Calculations on Cr$_2$VW [P$\bar{3}$m1, no. 164] with r²SCAN yield a largest atomic moment of 2.63 μB, a magnetisation of 0.00 T and a size of the spin polarisation at Fermi level of 0.00 %.
Calculations on AlHfMn$_3$Nb [P6$_3$mc, no. 186] with r²SCAN yield a largest atomic moment of 3.01 μB, a magnetisation of 0.00 T, a size of the spin polarisation at Fermi level of 0.00 % and a lead of parallel spins over the best other order of -143 meV per magnetic atom.
With r²SCAN, we obtain for Co3Zn [Fm-3m] a largest atomic moment of 2.20 μB, a magnetisation of 1.34 T, a size of the spin polarisation at Fermi level of 38 % and a lead of parallel spins over the best other order of 85 meV per magnetic atom.
With r2SCAN+U, we obtain for RbCuPdF5 [Imma] a largest atomic moment of 0.81 μB, a magnetisation of 0.00 T and a lead of parallel spins over the best other order of -19 meV per magnetic atom.
With r2SCAN+U, we obtain for F$_3$Fe [Cmcm, no. 63] a largest atomic moment of 3.87 μB, a magnetisation of 0.00 T and a lead of parallel spins over the best other order of -88 meV per magnetic atom. In experiments on F3Fe (Fd-3m), the ordered moment is 3.32 μB (for Fe, by neutron scattering). In experiments on F3Fe (R-3c), the saturation magnetisation is 0.00402 T (300 K, weak ferromagnetic moment).
With SCAN, we obtain for CrGa$_3$La [Pm$\bar{3}$m, no. 221] a largest atomic moment of 1.14 μB, a magnetisation of 0.12 T, a size of the spin polarisation at Fermi level of 16 % and a lead of parallel spins over the best other order of 25 meV per magnetic atom.
With HSE06, we obtain for YOsO4 [P-1] a largest atomic moment of 1.27 μB, a magnetisation of 0.00 T and a lead of parallel spins over the best other order of -194 meV per magnetic atom.
With r2SCANh, we obtain for KMnTe$_2$ [I$\bar{4}$m2, no. 119] a largest atomic moment of 4.33 μB, a magnetisation of 0.34 T and a lead of parallel spins over the best other order of 11 meV per magnetic atom.
Calculations on CrCoSi [Pnma] with r²SCAN yield a largest atomic moment of 2.72 μB, a magnetisation of 0.00 T and a lead of parallel spins over the best other order of -255 meV per magnetic atom.
With r2SCAN+U, we obtain for ScTi3O6 [C2] a largest atomic moment of 0.73 μB and a magnetisation of 0.00 T.
With r²SCAN, we obtain for Fe$_3$GaSn$_2$ [P6/mmm, no. 191] a largest atomic moment of 2.47 μB, a magnetisation of 0.00 T, a size of the spin polarisation at Fermi level of 0.00 % and a lead of parallel spins over the best other order of -15 meV per magnetic atom.
With r2SCAN+rVV10, we obtain for FeScSe$_3$ [C2/m, no. 12] (remark: the magnetic order is undecided) a largest atomic moment of 3.77 μB, a magnetisation of 0.01 T, a size of the spin polarisation at Fermi level of 25 % and a lead of parallel spins over the best other order of -139 meV per magnetic atom.